Calculated properties

[HSE06@PBE] RbZnCO3F (P-6m2), on the lattice of KZnCO3F: calculated electronic band gap = 3.11 eV
[PBE0@PBE] lead monoxide, two-dimensional crystal, +1% uniaxial strain along a shortest lattice vector: calculated Eg^dir = 4.655 eV
[vdW-DF-cx] MgZnO₂ (Cm) (remark: doubtful: it includes the strain energy of another functional's geometry): E_f = -2.17 eV/atom
[DFT (r2SCAN)] ScPb2NbO6 (Pmm2), -4.5% biaxial strain in the (010) plane: calculated electronic band gap = 2.66 eV; vs measured: unstrained ScPb2NbO6 (alloy, Pm-3m): band gap 3.2 eV (optical absorption edge)
[DFT-LDA] In₃GaP₄ (Amm2), +0.75% biaxial strain in the (001) plane: mean atomic volume = 23.7 A^3/atom
[DFT (r2SCAN)] SnO2 (P6222) (remark: doubtful: it includes the strain energy of another functional's geometry): E − E(Fd3̄m) = -36.16 meV per atom
[DFT (r2SCAN)] Ba₃SrZr₂O₈ (Amm2), -1.5% uniaxial strain along [001]: elastic strain energy = 2.229 meV per atom, σ (uniaxial, tension positive) = -2.751 GPa
[PBE+D3(BJ)] Ge₃Sn (P3m1): softest optical mode frequency at q = 0 (negative if unstable) = 36.80 cm^-1
[PET-OMAD-S (machine-learned potential)] lithium indium oxide (I4₁/amd), -1.2% biaxial strain in the (001) plane: mean atomic volume = 10.9 A^3/atom
[DFT-LDA] K2Se3 (Cmc21), -3% biaxial strain in the (010) plane, other dimensions held: average nearest-neighbor distance = 2.725 angstrom, min. K–1NN distance = 3.160 angstrom, largest K–ligand distance in the first coordination shell = 3.622 angstrom
[DFT (r2SCAN)] MnCo₃ (Cmmm): average DOS within approximately ±0.2 eV of the Fermi level = 0.738 states/eV per atom, average Fermi velocity = 3.699 10⁵ m/s, spin polarization around the Fermi energy = -54.73 %, largest single-site spin moment (m_max) = 3.111 Bohr magnetons; vs measured: Co0.75Mn0.25 (alloy, Fm-3m): ordered moment 0.6 μB (for Co, average moment)
[GW (G0W0 from PBE)] yttrium indium oxide (R32): calculated Eg^dir = 4.223 eV
[DFT (PBE)] Mg₂Cd₂HgSe₅ (P3m1), +1.5% biaxial strain in the (11-20) plane: elastic strain energy = 2.484 meV per atom, mean in-plane normal stress in the tension-positive convention = 0.987 GPa
[DFT-LDA] WCu (Cmme): average nearest-neighbor distance = 2.491 angstrom, a-axis length = 3.258 angstrom, cell length b = 4.103 angstrom, cell parameter along the c axis = 7.995 angstrom, average Cu-site bond length (14 nearest neighbors) = 2.722 angstrom
[DFT (r2SCAN)] SnSi₄C (P3m1), -1.6% biaxial strain in the (0001) plane (remark: doubtful): elastic strain energy = 4.760 meV per atom
[DFT (PBE)] elemental silver: K0 = 92 GPa; vs measured: bulk modulus 101.2 GPa (single crystal, from literature single-crystal elastic constants)
[DFT (PBEsol)] SRO (I4/mcm), +1.5% biaxial strain in the (001) plane: mean atomic volume = 12.1 A^3/atom; vs measured: unstrained SrRuO3 (Pnma): volume 12.08 Å³/atom (diffraction)
[DFT (PBEsol)] Fe₃Pt₂Ni₃ (Pmmm), +1% biaxial strain in the (010) plane, other dimensions held: average DOS within approximately ±0.2 eV of the Fermi level = 0.711 states/eV per atom, spin polarization around the Fermi energy = -45.44 %, largest single-site spin moment (m_max) = 2.881 Bohr magnetons, elastic strain energy = 3.437 meV per atom, mean in-plane normal stress in the tension-positive convention = 4.608 GPa
[PET-OMat-S (machine-learned potential)] rorisite (CaFCl) (P4/nmm): softest optical mode frequency at q = 0 (negative if unstable) = 123.6 cm^-1
[MACE-MPA-0 (machine-learned potential)] nickel(II) orthosilicate (Fd3̄m), -2.4% biaxial strain in the (111) plane: mean atomic volume = 9.4 A^3/atom; vs measured: unstrained Ni2SiO4 (Fd-3m): volume 9.30 Å³/atom (293 K, diffraction)
[DFT (PBE)] Ti₂V₃MoN₆ (P3m1): a-axis length = 2.945 angstrom, cell parameter along the c axis = 14.75 angstrom, density = 6.421 g/cm³, average nearest-neighbor distance = 2.080 angstrom, min. V–1NN distance = 2.032 angstrom, largest V–ligand distance in the first coordination shell = 2.111 angstrom
[DFT-LDA] CoFePt2Ni4 (Pmmm), +0.8% biaxial strain in the (001) plane: magnetic moment per atom = 0.95 μ_B/atom
[DFT (PBEsol)] MoPt2Si3 (Pmc21), -1.5% uniaxial strain along [001]: a-axis length = 3.507 angstrom, cell length b = 9.156 angstrom, cell parameter along the c axis = 5.381 angstrom, density = 10.96 g/cm³, average nearest-neighbor distance = 2.428 angstrom, min. Mo–1NN distance = 2.516 angstrom; vs measured: MoPt2Si3 (Pmc21): a = 3.484, b = 9.151, c = 5.482 Å (293 K, diffraction, on the paper's own axes)
[r²SCAN+rVV10] B2 ScPt: average DOS within approximately ±0.2 eV of the Fermi level = 0.547 states/eV per atom, average Fermi velocity = 7.738 10⁵ m/s
[MACE-MPA-0 (machine-learned potential)] CdMnO2 (R3m) (remark: not the ground state): mean atomic volume = 15.6 A^3/atom
[PW91] GaSBr, two-dimensional crystal, on the lattice of CrSBr: me* = 0.64 m_0
[DFT (PBE)] Au2ClBr (I41md), -2.4% biaxial strain in the (001) plane: a-axis length = 7.144 angstrom, cell parameter along the c axis = 9.220 angstrom, density = 7.189 g/cm³, average nearest-neighbor distance = 2.356 angstrom, min. Br–1NN distance = 2.437 angstrom, largest Br–ligand distance in the first coordination shell = 2.437 angstrom
[DFT (PBE)] RuNi (P4/mmm), on the lattice of RuIr: softest optical mode frequency at q = 0 (negative if unstable) = 122.8 cm^-1
[HSE06@PBE] silver tellurite (C2/m), -3% uniaxial strain along [100], other dimensions held: calculated electronic band gap = 2.38 eV
[MACE-MPA-0 (machine-learned potential)] MgCdZn₂O₄ (Pm): mean atomic volume = 13.4 A^3/atom
[rVV10] TaVSn₂S₆TeSe (P3m1), +2.4% biaxial strain in the (0001) plane, other dimensions held: magnetic moment per atom = 0.10 μ_B/atom
[SevenNet-l3i5+D3(BJ) (machine-learned potential)] Mo4S5Se3 (Pm), Pm order with 25% unlike pairs: E_f = -0.88 eV/atom